Computed values

Na2SiO3 (Cmc21) / B3LYP / formation energy -2.57 eV per atom [measured: formation enthalpy = -1554.9 kJ/mol (298 K)]
1T-PtS2 (P-3m1) / HSE06 (remark: it relaxed far from the starting structure) / formation energy -0.45 eV per atom [measured: formation enthalpy = -108.8 kJ/mol]
cubic Lu2O3 / LAK / formation energy -3.83 eV per atom [measured: formation enthalpy = -449 kcal/mol]
SbSBr (Pnma, #62) / r²SCAN+rVV10, corrected for spin-orbit coupling / formation energy -0.51 eV per atom
ThRh3 (Pm-3m) / HSEsol / formation energy -0.90 eV per atom [measured: formation enthalpy = -0.625 eV/atom (high-temperature direct synthesis calorimetry)]
antifluorite Be2C / r²SCAN-L / formation energy -0.23 eV per atom [measured: formation enthalpy = -117.15 kJ/mol (298.15 K)]
TiMn2 (P6_3/mmc, #194) / vdW-DF-cx / formation energy -0.32 eV per atom [measured: formation enthalpy = -87 kJ/mol (give or take 0.023, at 298 K, by drop calorimetry)]
CdCl2-type NiCl2 (R-3m) / BLYP (remark: it relaxed far from the starting structure) / formation energy -0.70 eV per atom [measured: formation enthalpy = -305.5 kJ/mol (CdCl2 type)]